DFT results

compound & space group & system & experiment & method & remark & result \\
\hline
PbSc2Br6Cl2 & P2 & - & - & r2SCAN meta-GGA & without LO-TO splitting & highest zone-center phonon frequency 315 cm⁻¹ \\
RbCdScSe3 & Cmcm & - & - & DFT (PBEsol) & - & density 4.86 g/cm³ \\
Tl3AsTe3 & R3m & - & - & r2SCAN+rVV10 & - & volume 33.5 Å³ per atom \\
ThAuGe & P3m1 & - & - & r2SCAN meta-GGA & - & computed band gap 0.00 eV \\
Hf2ZrN3I3 & Pmmn & - & - & r2SCAN+rVV10 & - & net magnetic moment 0.00 μB per atom \\
Ag2Te3Se & P-3m1 & - & - & r2SCAN+rVV10 & - & mean absorption of a small sphere in water from 700 to 1350 nm 2.4 μm² per μm³; mean absorption of a small sphere in water from 400 to 700 nm 10.0 μm² per μm³ \\
TiRh3H & Pm-3m & - & - & r2SCAN meta-GGA & - & density 10.22 g/cm³; energy above competing phases -13 meV/atom; cohesive energy 5.24 eV/atom; states at Fermi level 0.40 per eV per atom \\
K4Au2O & I4/mmm & - & - & r2SCAN+rVV10 & - & formation energy -0.62 eV per atom \\
Ba5Zn3Al2Bi & P-6m2 & - & - & DFT (PBEsol) & - & net magnetic moment 0.00 μB per atom \\
CaZn4O5 & I-4 & - & - & r2SCAN meta-GGA & - & hole mass in the heaviest direction 2.808 mₑ; holes' distance to the next band at their edge 0.00 eV \\
Zn2Ga7P9 & Imm2 & - & - & PBEsol, Reuss's bound at 300 K & - & Reuss bulk modulus at 300 K by PBEsol 79.6 GPa \\
Rb3Co2H9 & P-3m1 & - & - & r2SCAN meta-GGA & - & computed band gap 1.93 eV \\
ordered Rb0.5K0.5IBr2 & P2/m & - & - & r2SCAN+rVV10 & - & density 3.89 g/cm³; energy above competing phases 46 meV/atom; cohesive energy 2.35 eV/atom \\
CuTe2Cl & P2_1/c & - & - & r2SCAN+rVV10 & - & net magnetic moment 0.00 μB per atom \\
CaZn2N2 & P-3m1 & - & - & HSE06 hybrid DFT & - & net magnetic moment 0.00 μB per atom \\
NaAs4O6Br & P6/mmm & - & - & r2SCAN+rVV10 & - & formation energy -1.36 eV per atom \\
TiPt3 & I4/mmm & - & TiPt3 (P-3m1): volume 14.61 Å³/atom (diffraction) & r2SCAN meta-GGA & - & volume 15.1 Å³ per atom \\
Nb6AlSn & Pm-3 & - & - & r2SCAN meta-GGA & the magnetic order is undecided & largest atomic moment 0.11 μB; magnetisation 0.11 T; size of the spin polarisation at Fermi level 6 %; lead of parallel spins over the best other order 0.7 meV per magnetic atom \\
BaAuGe & Fmm2 & - & - & r2SCAN meta-GGA & - & net magnetic moment 0.00 μB per atom \\
LiCo3MoO5 & C2/c & - & - & r2SCAN+U & - & density 6.08 g/cm³; energy above competing phases 35 meV/atom \\
Mg5InGa & Ima2 & - & - & r2SCAN meta-GGA & - & bulk modulus 47 GPa \\
Hg2MoO4 & P2/c & - & - & r2SCAN+U+rVV10 & - & net magnetic moment 0.00 μB per atom \\
Ca(SCN)2 & P-42_1m & - & - & r2SCAN meta-GGA & without LO-TO splitting & highest zone-center phonon frequency 2061 cm⁻¹ \\
CaSmCuCoO6 & R3 & - & - & PBEsol, harmonic & - & lowest optical phonon at Γ (negative if imaginary) by PBEsol 59 cm⁻¹; highest phonon at Γ without the LO shift by PBEsol 621 cm⁻¹; lowest phonon among the waves that double the cell (negative if imaginary) by PBEsol 56 cm⁻¹; most imaginary phonon (negative, or 0 if there is none) by PBEsol 0 cm⁻¹; top of the phonon spectrum by PBEsol 636 cm⁻¹; mean phonon frequency by PBEsol 301 cm⁻¹ \\
Ce2N2S & P-3m1 & - & - & r2SCAN meta-GGA & - & shear modulus 62.4 GPa; Young's modulus 160 GPa \\
Sc2TaMoC4 & P63/mmc & - & - & linear response in PBEsol & - & electron-phonon coupling λ 0.75 \\
Ni3Be2Si2 & Pn-3m & - & - & a learned potential, on a structure that the potential relaxed and DFT didn't & - & volume by a learned potential, on a structure that it relaxed and DFT didn't 10.74 Å³ per atom; formation energy by a learned potential, on a structure that it relaxed and DFT didn't -0.377 eV per atom; energy above rivals by a learned potential, on a structure that it relaxed and DFT didn't 85 meV per atom \\
TlTaS2 & P6_3/mmc & - & - & r2SCAN, from the optical spectrum & - & plasma energy of the free electrons 4.25 eV \\
Li2AgGa3 & I41/amd & - & - & r2SCAN meta-GGA & - & formation energy -0.20 eV per atom \\
Tl2Mg(CO3)2 & R-3m & - & - & r2SCAN meta-GGA & - & density 5.90 g/cm³; energy above competing phases 8 meV/atom; cohesive energy 5.13 eV/atom \\
LiF & P4_2/mnm & compare: structure & LiF (Fm-3m): volume 8.17 Å³/atom (diffraction), formation enthalpy -612 kJ/mol, or -3.17 eV/atom (standard enthalpy) & RPBE & - & volume in RPBE 11.53 Å³ per atom; formation energy in RPBE -2.870 eV per atom \\
Cd6Ti6O17(TeO3) & P1 & - & - & r2SCAN meta-GGA & - & density 5.83 g/cm³; energy above competing phases 43 meV/atom; cohesive energy 5.21 eV/atom \\